Calculated properties

At the PBE level, BaNi<sub>3</sub>Tl<sub>6</sub> (Cmcm, orthorhombic) shows a cell parameter a of 8.016 Å, a cell length b of 26.70 Å and a lattice parameter c of 4.526 Å.
At the rev-vdW-DF2 level, GeBi4Te7 (P-3m1) shows a cell parameter a of 4.390 Å, a lattice parameter c of 23.98 Å, a D<sub>calc</sub> of 7.476 g cm⁻³, an avg. NN distance r<sub>NN</sub> of 3.083 Å, a min. Ge–1NN distance of 3.025 Å and a d<sub>max</sub> from Ge to its first coordination shell of 3.025 Å. In the lab, it shows a = 4.352 Å (hexagonal) and a density of 7.638 g/cm³ (trigonal, calculated from lattice parameters).
At the r²SCAN level, AgInO<sub>8</sub>W<sub>2</sub> (P2/c, monoclinic) (biaxially strained by -1.6% in the (001) plane) shows a cell parameter a of 10.10 Å, a cell length b of 5.751 Å, a lattice parameter c of 5.126 Å, a D<sub>calc</sub> of 8.016 g cm⁻³, an avg. NN distance r<sub>NN</sub> of 1.905 Å and a min. W–1NN distance of 1.744 Å. When AgInO8W2 (P2/c) is measured, a = 10.44, b = 5.87, c = 5.07 Å (crystal structure determination, on the paper's own axes).
According to PBE, a sheet of W2Se3S has a cell parameter a of 3.287 Å, a cell length b of 5.689 Å, an avg. NN distance r<sub>NN</sub> of 2.483 Å, a thickness between the outermost atoms of 3.414 Å, a min. W–1NN distance of 2.417 Å and a d<sub>max</sub> from W to its first coordination shell of 2.558 Å.
According to PBE, CFe<sub>6</sub>W<sub>6</sub> (Fd-3m, cubic) has a cell parameter a of 10.90 Å. When CFe6W6 (Fd-3m) is measured, a = 10.93 Å (diffraction).
At the PBE level, HoCr2BP (Cmcm) shows a cell parameter a of 3.754 Å, a cell length b of 10.45 Å and a lattice parameter c of 7.101 Å.
According to r²SCAN, NaCuH2S2 (Pccm) has a cell parameter a of 4.683 Å, a cell length b of 6.547 Å, a lattice parameter c of 6.379 Å, a D<sub>calc</sub> of 2.593 g cm⁻³, an avg. NN distance r<sub>NN</sub> of 1.760 Å and a min. S–1NN distance of 1.353 Å.
At the PBEsol level, BaO<sub>6</sub>PbTi<sub>2</sub> (P4/mmm, tetragonal) (at 15 GPa) shows a cell parameter a of 3.858 Å, a lattice parameter c of 7.706 Å, a D<sub>calc</sub> of 7.764 g cm⁻³, an avg. NN distance r<sub>NN</sub> of 2.082 Å, a min. Ti–1NN distance of 1.907 Å and a d<sub>max</sub> from Ti to its first coordination shell of 1.946 Å.
At the PBE level, PdRuSi<sub>4</sub> (R-3m, rhombohedral) (biaxially strained by -1% in the (0001) plane) shows a cell parameter a of 3.854 Å, a lattice parameter c of 43.47 Å, a D<sub>calc</sub> of 5.699 g cm⁻³, an avg. NN distance r<sub>NN</sub> of 2.454 Å, a min. Si–1NN distance of 2.405 Å and a d<sub>max</sub> from Si to its first coordination shell of 2.657 Å.
At the PBE level, Fe<sub>2</sub>Hg<sub>3</sub>Sn<sub>2</sub> (Pnma, orthorhombic) shows a cell parameter a of 7.667 Å, a cell length b of 4.840 Å and a lattice parameter c of 17.25 Å.
According to PBE, Mo<sub>2</sub>NbTi (Imm2, orthorhombic) (biaxially strained by -1.5% in the (001) plane) has a cell parameter a of 3.144 Å, a cell length b of 4.407 Å, a lattice parameter c of 9.348 Å, a D<sub>calc</sub> of 8.530 g cm⁻³, an avg. NN distance r<sub>NN</sub> of 2.708 Å and a min. Ti–1NN distance of 2.709 Å.
At the PBEsol level, Co<sub>2</sub>OS (R-3m, rhombohedral) (spin polarization neglected) shows a cell parameter a of 2.925 Å, a lattice parameter c of 16.07 Å, a D<sub>calc</sub> of 6.940 g cm⁻³ and an avg. NN distance r<sub>NN</sub> of 2.130 Å.
At the PBE level, C<sub>2</sub>SiTa (P3m1, trigonal) shows a cell parameter a of 3.224 Å, a lattice parameter c of 16.48 Å, a D<sub>calc</sub> of 7.824 g cm⁻³ and an avg. NN distance r<sub>NN</sub> of 1.974 Å.
At the PBEsol level, AgCu<sub>2</sub>Pt (P2/m, monoclinic) shows a cell parameter a of 4.503 Å, a cell length b of 2.764 Å, a lattice parameter c of 4.735 Å, a D<sub>calc</sub> of 12.91 g cm⁻³, an avg. NN distance r<sub>NN</sub> of 2.642 Å and an interaxial angle β in the conventional cell of 110.1 degrees.
At the PBEsol level, D019 GaTi<sub>3</sub> shows a cell parameter a of 5.614 Å, a lattice parameter c of 4.591 Å, a D<sub>calc</sub> of 5.653 g cm⁻³, an avg. NN distance r<sub>NN</sub> of 2.758 Å, a min. Ti–1NN distance of 2.747 Å and a d<sub>max</sub> from Ti to its first coordination shell of 2.867 Å. When GaTi3 (P63/mmc) is measured, a = 5.75 Å (Ni3Sn type).
According to PBEsol, Cu<sub>2</sub>Se<sub>4</sub>SnZn (I-42m, tetragonal) (biaxially strained by -0.8% in the (110) plane) has a cell parameter a of 5.663 Å, a lattice parameter c of 11.24 Å, a D<sub>calc</sub> of 5.778 g cm⁻³, an avg. NN distance r<sub>NN</sub> of 2.414 Å, a min. Se–1NN distance of 2.380 Å and a d<sub>max</sub> from Se to its first coordination shell of 2.587 Å. In the lab, unstrained Cu2Se4SnZn (stannite, I-42m) shows a = 5.681, c = 11.34 Å (300 K) and a density of 5.67 g/cm³ (298 K).
According to PBE, L10 PdPt (P4/mmm, tetragonal) has a cell parameter a of 2.793 Å, a lattice parameter c of 3.944 Å, a D<sub>calc</sub> of 16.27 g cm⁻³, an avg. NN distance r<sub>NN</sub> of 2.791 Å, a min. Pt–1NN distance of 2.791 Å and a d<sub>max</sub> from Pt to its first coordination shell of 2.793 Å.
At the PBEsol level, As<sub>3</sub>Sn<sub>4</sub> (R-3m, rhombohedral) (+2.4% uniaxial strain parallel to [1-100]) shows a cell parameter a of 4.151 Å, a lattice parameter c of 35.59 Å, a D<sub>calc</sub> of 6.671 g cm⁻³, an avg. NN distance r<sub>NN</sub> of 2.805 Å, a min. Sn–1NN distance of 2.767 Å and a d<sub>max</sub> from Sn to its first coordination shell of 3.023 Å. In the lab, unstrained As3Sn4 (laitakarite type, R-3m) shows a = 4.09, c = 36.06 Å.
According to PBEsol, MgO<sub>6</sub>Zn<sub>5</sub> (P3m1, trigonal) has a cell parameter a of 3.247 Å, a lattice parameter c of 15.59 Å, a D<sub>calc</sub> of 5.218 g cm⁻³, an avg. NN distance r<sub>NN</sub> of 1.973 Å, a min. O–1NN distance of 1.961 Å and a d<sub>max</sub> from O to its first coordination shell of 1.984 Å.
According to PBEsol, Ge<sub>2</sub>STe (Pm, monoclinic) has a cell parameter a of 4.175 Å, a cell length b of 3.963 Å, a lattice parameter c of 5.818 Å, a D<sub>calc</sub> of 5.271 g cm⁻³, an avg. NN distance r<sub>NN</sub> of 2.565 Å and an interaxial angle β in the conventional cell of 93.64 degrees.
According to PBE+D3(BJ), Br<sub>2</sub>Fe<sub>2</sub>O<sub>5</sub>Sr<sub>3</sub> (I4/mmm, tetragonal) (+2.25% uniaxial strain parallel to [001]) has a cell parameter a of 3.915 Å, a lattice parameter c of 26.13 Å, a D<sub>calc</sub> of 5.095 g cm⁻³, an avg. NN distance r<sub>NN</sub> of 2.308 Å, a min. Sr–1NN distance of 2.540 Å and a d<sub>max</sub> from Sr to its first coordination shell of 2.876 Å. In the lab, unstrained Br2Fe2O5Sr3 (I4/mmm) shows a = 3.96, c = 25.425 Å (powder XRD).
At the r²SCAN level, BaAu5 (P6/mmm) shows a cell parameter a of 5.827 Å, a D<sub>calc</sub> of 13.95 g cm⁻³, an avg. NN distance r<sub>NN</sub> of 2.916 Å, a min. Au–1NN distance of 2.827 Å and a d<sub>max</sub> from Au to its first coordination shell of 2.913 Å. As measured, it has a = 5.69, c = 4.542 Å (diffraction).
At the rev-vdW-DF2 level, CuSnO2 (P4mm) (-1% biaxial strain in the (001) plane) shows a cell parameter a of 3.789 Å, a lattice parameter c of 4.448 Å, a D<sub>calc</sub> of 5.571 g cm⁻³, an avg. NN distance r<sub>NN</sub> of 2.013 Å, a min. Cu–1NN distance of 1.933 Å and a d<sub>max</sub> from Cu to its first coordination shell of 1.933 Å.
According to PBE, Al<sub>2</sub>CoNi (P4/mmm, tetragonal) has a cell parameter a of 2.890 Å, a lattice parameter c of 5.702 Å, a D<sub>calc</sub> of 5.984 g cm⁻³ and an avg. NN distance r<sub>NN</sub> of 2.484 Å.
At the r²SCAN level, α-CuInSe<sub>2</sub> shows a cell parameter a of 5.804 Å, a lattice parameter c of 11.67 Å, a D<sub>calc</sub> of 5.680 g cm⁻³, an avg. NN distance r<sub>NN</sub> of 2.473 Å and a shortest Cu–X distance (X any atom) of 2.423 Å. In the lab, CuInSe2 (I-42d) shows a = 5.77, c = 11.55 Å (experimental value quoted from Hahn et al.) and a density of 5.75 g/cm³.
At the PBE level, NaCl-type AsZr shows a cell parameter a of 5.464 Å, a D<sub>calc</sub> of 6.766 g cm⁻³ and an avg. NN distance r<sub>NN</sub> of 2.732 Å. When it is measured, a = 5.434 Å (B1).
According to r²SCAN, CNTa<sub>2</sub>W<sub>2</sub> (P2/m, monoclinic) has a cell parameter a of 4.766 Å, a cell length b of 3.066 Å, a lattice parameter c of 5.330 Å, a D<sub>calc</sub> of 16.11 g cm⁻³, an avg. NN distance r<sub>NN</sub> of 2.137 Å and an interaxial angle β in the conventional cell of 90.12 degrees.
At the PBE level, Ge<sub>2</sub>N<sub>2</sub>O (Cmc2<sub>1</sub>, orthorhombic) (biaxially strained by -3% in the (010) plane) shows a cell parameter a of 9.176 Å, a cell length b of 5.921 Å, a lattice parameter c of 5.037 Å, a D<sub>calc</sub> of 4.594 g cm⁻³, an avg. NN distance r<sub>NN</sub> of 1.805 Å and a min. O–1NN distance of 1.785 Å. When Ge2N2O (Cmc21) is measured, a = 9.312, b = 5.755, c = 5.105 Å (diffraction, on the paper's own axes).
At the PBEsol level, AgCa<sub>2</sub>Sn (Amm2, orthorhombic) shows a cell parameter a of 4.783 Å, a cell length b of 3.912 Å, a lattice parameter c of 11.62 Å, a D<sub>calc</sub> of 4.686 g cm⁻³, an avg. NN distance r<sub>NN</sub> of 3.054 Å and a min. Sn–1NN distance of 2.907 Å.
At the LDA level, Pb<sub>3</sub>Y (Pm-3m, cubic) shows a cell parameter a of 4.759 Å, a D<sub>calc</sub> of 10.94 g cm⁻³ and an avg. NN distance r<sub>NN</sub> of 3.365 Å. In experiments on it, a = 4.823 Å (diffraction).
At the PBEsol level, As<sub>3</sub>Ga<sub>5</sub>P<sub>2</sub> (R3m, rhombohedral) (+2.25% uniaxial strain parallel to [11-20]) shows a cell parameter a of 3.940 Å, a lattice parameter c of 48.08 Å, a D<sub>calc</sub> of 4.827 g cm⁻³, an avg. NN distance r<sub>NN</sub> of 2.392 Å, a min. Ga–1NN distance of 2.357 Å and a d<sub>max</sub> from Ga to its first coordination shell of 2.451 Å.
At the PBE+U level, La2Ag2Mn3O10 (I4/mmm) shows a cell parameter a of 3.818 Å and a lattice parameter c of 28.36 Å.